First-principles data

Dy2TeS2 in No. 71 was studied in DFT-HSE06, where its average volume per atom equals 30 Å3/atom. Within DFT-r2SCAN, Ga2AlN3 in Imm2 is found to have an average volume per atom of 11 Å3/atom. Within DFT-r2SCAN, NbRh2 in No. 65 is found to have an average volume per atom of 15 Å3/atom. DyB2C2 in No. 127 was studied in DFT-PBEsol, where its average volume per atom equals 10 Å3/atom. Experimentally, it has a volume of 10.16 Å³/atom (diffraction).